Calculated properties

According to r²SCAN, tetragonal YMn2B2 (space group I4/mmm, no. 139) has a maximum local moment m_max of 2.95 μB, a μ0M of 0.00 T, a magnitude of the spin polarisation P at the Fermi energy of 0.0 % and an E(lowest non-FM order) − E(FM) of -67 meV per magnetic atom.

According to r²SCAN+rVV10, tetragonal NpAsTe (space group I4/mmm, no. 139) has a maximum local moment m_max of 3.62 μB, a μ0M of 0.00 T, a magnitude of the spin polarisation P at the Fermi energy of 0.0 % and an E(lowest non-FM order) − E(FM) of -5 meV per magnetic atom.

At the r²SCAN+rVV10 level, tetragonal Fe2Co3RuSi2 (space group P-4m2, no. 115) shows a maximum local moment m_max of 3.10 μB, a μ0M of 1.40 T, a magnitude of the spin polarisation P at the Fermi energy of 84 % and an E(lowest non-FM order) − E(FM) of 81 meV per magnetic atom.

At the PBE level, O3-type NaCrS2 (space group R-3m) shows a maximum local moment m_max of 2.67 μB, a μ0M of 0.00 T and an E(lowest non-FM order) − E(FM) of -5 meV per magnetic atom. Experimentally, it has an ordered moment of 3 μB (O3-type layered, rhombohedral, for Cr, quoted experimental value).

At the PBE level, hexagonal Mn3Fe (space group P63/mmc, no. 194) shows a maximum local moment m_max of 0.56 μB, a μ0M of 0.00 T, a magnitude of the spin polarisation P at the Fermi energy of 0.0 % and an E(lowest non-FM order) − E(FM) of -1 meV per magnetic atom.

According to r²SCAN, triclinic Cs5MnO4 (space group P-1, no. 2) has a maximum local moment m_max of 2.99 μB, a μ0M of 0.00 T and an E(lowest non-FM order) − E(FM) of -31.5 meV per magnetic atom.

According to r²SCAN, tetragonal UCo2B2 (space group I4/mmm, no. 139) has a maximum local moment m_max of 1.74 μB, a μ0M of 0.00 T, a magnitude of the spin polarisation P at the Fermi energy of 0.0 % and an E(lowest non-FM order) − E(FM) of -78 meV per magnetic atom.

According to r²SCAN, Y2NiSi2 (space group C2/m) has a maximum local moment m_max of 0.18 μB, a μ0M of 0.08 T, a magnitude of the spin polarisation P at the Fermi energy of 35 % and an E(lowest non-FM order) − E(FM) of 3.3 meV per magnetic atom.

According to r²SCAN+U, rhombohedral ZnFe4GaO8 (space group R3m, no. 160) has a maximum local moment m_max of 3.97 μB and a μ0M of 0.00 T.

At the r²SCAN level, orthorhombic GdNiSi2 (space group Cmcm, no. 63) shows a maximum local moment m_max of 7.08 μB, a μ0M of 0.00 T, a magnitude of the spin polarisation P at the Fermi energy of 0.0 % and an E(lowest non-FM order) − E(FM) of -7 meV per magnetic atom.

At the r²SCAN level, LuNpN2 (space group P4/nmm) (remark: the magnetic order is undecided) shows a maximum local moment m_max of 2.94 μB, a μ0M of 0.00 T, a magnitude of the spin polarisation P at the Fermi energy of 0.0 % and an E(lowest non-FM order) − E(FM) of -1 meV per magnetic atom.

According to r²SCAN, cubic ZrCoNi4 (space group F-43m, no. 216) has a maximum local moment m_max of 1.85 μB, a μ0M of 0.41 T, a magnitude of the spin polarisation P at the Fermi energy of 55 % and an E(lowest non-FM order) − E(FM) of 49 meV per magnetic atom.

According to r²SCAN+U, monoclinic La2CuTiO6 (space group P21/c, no. 14) has a maximum local moment m_max of 0.54 μB, a μ0M of 0.00 T and an E(lowest non-FM order) − E(FM) of -110 meV per magnetic atom.

According to r²SCAN, orthorhombic KMnBr3 (space group Pnma, no. 62) has a maximum local moment m_max of 4.48 μB, a μ0M of 0.00 T and an E(lowest non-FM order) − E(FM) of -46 meV per magnetic atom.

At the r²SCAN level, monoclinic CuFeF6 (space group P21/c, no. 14) shows a maximum local moment m_max of 3.90 μB, a μ0M of 0.00 T and an E(lowest non-FM order) − E(FM) of -116 meV per magnetic atom.

According to r²SCAN+U, clinopyroxene NaTiSi2O6 (remark: the magnetic order is undecided) has a maximum local moment m_max of 0.71 μB, a μ0M of 0.00 T and an E(lowest non-FM order) − E(FM) of 0.0 meV per magnetic atom.

At the r²SCAN level, Fe2SiO4 (space group R3m) shows a maximum local moment m_max of 3.54 μB and a μ0M of 1.36 T. In experiments on Fe2SiO4 (fayalite, Pnma), the ordered moment is 3.83 μB (for Fe, 35 K, M2 site, neutron diffraction).

At the r²SCAN level, hexagonal Ba3ZrSb2As3 (space group P63/mcm, no. 193) shows a maximum local moment m_max of 0.10 μB, a μ0M of 0.02 T, a magnitude of the spin polarisation P at the Fermi energy of 1 % and an E(lowest non-FM order) − E(FM) of 3 meV per magnetic atom.

At the r²SCAN level, trigonal FeCrS2 (space group P-3m1, no. 164) shows a maximum local moment m_max of 3.18 μB, a μ0M of 0.00 T, a magnitude of the spin polarisation P at the Fermi energy of 100 % and an E(lowest non-FM order) − E(FM) of -184 meV per magnetic atom.

According to PBE, monoclinic Cd2Mn3O8 (space group C2/m, no. 12) has a maximum local moment m_max of 2.43 μB, a μ0M of 0.00 T and an E(lowest non-FM order) − E(FM) of -12 meV per magnetic atom.

At the r²SCAN+rVV10 level, monoclinic RbFeSe2 (space group C2/c, no. 15) shows a maximum local moment m_max of 3.33 μB, a μ0M of 0.00 T and an E(lowest non-FM order) − E(FM) of -524 meV per magnetic atom. As measured, it has an ordered moment of 2.66 μB (powder, for Fe, neutron diffraction).

According to r²SCAN, trigonal Hf2CoCuGa2 (space group P3m1, no. 156) has a maximum local moment m_max of 1.20 μB, a μ0M of 0.00 T, a magnitude of the spin polarisation P at the Fermi energy of 0.0 % and an E(lowest non-FM order) − E(FM) of -49 meV per magnetic atom.

According to r²SCAN+rVV10, trigonal TiNbC (space group P3m1, no. 156) has a maximum local moment m_max of 0.18 μB, a μ0M of 0.19 T, a magnitude of the spin polarisation P at the Fermi energy of 41 % and an E(lowest non-FM order) − E(FM) of 8 meV per magnetic atom.

At the BEEF-vdW level, Eu2IBrF2 (space group P4mm) (remark: the magnetic order is undecided) shows a maximum local moment m_max of 6.79 μB, a μ0M of 0.00 T and an E(lowest non-FM order) − E(FM) of 0.0 meV per magnetic atom.

According to r²SCAN, T′-La2CuO4 has a maximum local moment m_max of 0.48 μB, a μ0M of 0.00 T and an E(lowest non-FM order) − E(FM) of -41 meV per magnetic atom. Experimentally, La2CuO4 (Cmce) has an ordered moment of 0.5 μB (for Cu, approximate).

According to r²SCAN+rVV10, AgCrTe2 (space group R3m) has a maximum local moment m_max of 3.18 μB, a μ0M of 0.00 T and an E(lowest non-FM order) − E(FM) of -5 meV per magnetic atom.

According to r²SCAN, monoclinic MnBO3 (space group C2/c, no. 15) has a maximum local moment m_max of 3.27 μB, a μ0M of 0.00 T and an E(lowest non-FM order) − E(FM) of -2 meV per magnetic atom.

According to r²SCAN+rVV10, trigonal Mn3CrO8 (space group P-3m1, no. 164) has a maximum local moment m_max of 2.42 μB and a μ0M of 0.11 T.

At the r²SCAN level, monoclinic RuReO4 (space group C2/m, no. 12) shows a maximum local moment m_max of 0.54 μB, a μ0M of 0.14 T, a magnitude of the spin polarisation P at the Fermi energy of 54 % and an E(lowest non-FM order) − E(FM) of 13.1 meV per magnetic atom.

At the r²SCAN level, tetragonal Mn3CN (space group I4mm, no. 107) shows a maximum local moment m_max of 3.20 μB, a μ0M of 0.00 T, a magnitude of the spin polarisation P at the Fermi energy of 0.0 % and an E(lowest non-FM order) − E(FM) of -175 meV per magnetic atom.

At the r²SCAN level, rhombohedral Fe5Be2Si3 (space group R-3m, no. 166) shows a maximum local moment m_max of 1.28 μB, a μ0M of 0.27 T, a magnitude of the spin polarisation P at the Fermi energy of 61 % and an E(lowest non-FM order) − E(FM) of 8 meV per magnetic atom.

According to r²SCAN, trigonal Na2PuF6 (space group P-3, no. 147) (remark: the magnetic order is undecided) has a maximum local moment m_max of 3.52 μB, a μ0M of 0.41 T and an E(lowest non-FM order) − E(FM) of 0.0 meV per magnetic atom.